Calculations on TiSi2O6 (C2) with rigid-ion Morse (force field) yield a volume of 14.4 Å³/atom. With PBEsol, we obtain for InGaAl2O6 (Cm) (-0.75% biaxial strain in the (010) plane) a calculated smallest direct gap of 2.822 eV. Calculations on monoclinic magnesium tin zinc oxide MgSnZn$_2$O$_4$ (C2/m) with LDA (remark: doubtful: it includes the strain energy of another functional's geometry) yield a formation energy of -1.78 eV/atom. Calculations on beta-molybdenum digermanide (under 3 GPa) with WC+SOC yield a density of states within about 0.2 eV of the Fermi level of 0.227 states/eV per atom and a mean Fermi velocity of 4.012 10⁵ m/s. Calculations on monoclinic cobalt platinum nickel silicide CoPt$_2$NiSi$_4$ (Pm) (under biaxial strain of -3% in the (010) plane) with rev-vdW-DF2 (remark: doubtful: the average over energy may be far from the value at the Fermi level itself, and can even change the other way) yield a density of states within about 0.2 eV of the Fermi level of 0.288 states/eV per atom. With PBEsol, we obtain for tetragonal indium aluminum phosphide InAlP$_2$ (P$\bar{4}$m2) a volume of 22.8 Å³/atom. With Buckingham (force field), we obtain for orthorhombic titanium dioxide (Pnma) an energy relative to the rutile structure of 343.8 meV/atom. Calculations on trigonal Pb$_3$SeTe$_2$ (P$\bar{3}$m1) with PBEsol yield a shear modulus (Hill average) of 28.02 GPa, a Young's modulus (Hill average) of 70.29 GPa, an elastic constant C11 of 83.85 GPa, an elastic constant C12 of 22.60 GPa and an elastic constant C13 of 37.17 GPa. With PBE+D3(BJ), we obtain for ReMo3S8 (#187) (+2% uniaxial strain along [11-20]) a volume of 17.3 Å³/atom. Calculations on NbCo2 (Fd-3m) with r2SCAN yield a density of states within about 0.2 eV of the Fermi level of 1.475 states/eV per atom. With PET-MAD-S 1.6+D3(BJ) (machine-learned potential), we obtain for rhombohedral Al$_5$P$_4$As (R3m) a bulk modulus of 80 GPa. Calculations on orthorhombic Ge$_3$SiO$_8$ (Pmm2) with PW91 yield a calculated band gap of 2.14 eV. With PBE, we obtain for orthorhombic CsPbClI$_2$ (Pmmm) (under 4 GPa) a longest distance from Pb to its first shell of neighbours of 2.723 Å and a change in volume of -16.53 %. With PET-OMat-S (machine-learned potential), we obtain for B2 nickel monoaluminide (Pm$\bar{3}$m) a shear modulus (Hill average) of 73.48 GPa, a Young's modulus (Hill average) of 190.8 GPa, an elastic constant C11 of 204.5 GPa, an elastic constant C12 of 134.2 GPa, an elastic constant C44 of 119.8 GPa and a Poisson's ratio (Hill average) of 0.298. Measurements on it find a shear modulus of 71.5 GPa (polycrystal, 295 K), a Young's modulus of 188 GPa, a C11 of 204.6 GPa (single crystal), a C12 of 143.2 GPa (B2), a C44 of 112.1 GPa (single crystal) and a Poisson's ratio of 0.31 (CsCl type (B2)). Calculations on a sheet of Mo2SSe3 (+1.5% biaxial strain in its plane) with PBEsol (remark: without LO-TO splitting) yield a highest zone-center phonon frequency of 408 cm-1. With r2SCAN, we obtain for rock-salt CaS (Fm-3m) (+0.75% biaxial strain in the (001) plane) (remark: doubtful) a mean electron effective mass of 0.43 m_e. With MACE-MPA-0+D3(BJ) (machine-learned potential), we obtain for orthorhombic Ag$_2$Bi$_2$SO$_3$ (Imm2) a formation energy of -0.72 eV/atom. Calculations on LiTmMnO4 (P4/nmm) with PBE+U yield a volume of 11.4 Å³/atom. With PBE, we obtain for Mg2Cd2SeTe3 (Amm2) a formation energy of -0.72 eV/atom. Calculations on Ni2Au2In3Sn3 (P3m1) (+0.8% biaxial strain in the (10-10) plane) with PBEsol yield a volume of 20.7 Å³/atom. With CHGNet 0.3.0 (machine-learned potential), we obtain for orthorhombic magnesium zinc oxide MgZn$_3$O$_4$ (Amm2) (uniaxially strained by -1% along [010]) an energy relative to the unstrained cell of 0.278 meV/atom and a uniaxial stress, positive in tension of -0.747 GPa. With r2SCAN, we obtain for monoclinic intermetallic Ni$_3$Pd$_3$Sn$_2$ (Pm) a formation energy of -0.25 eV/atom. Calculations on orthorhombic scandium indium chromium oxide ScInCrO$_5$ (Cmc2$_1$) with PBE+U yield a largest spin moment on one atom of 2.170 μB. Calculations on monoclinic sodium chromite (C2/m) with PBE (remark: doubtful) yield a mean electron effective mass of 1.23 m_e.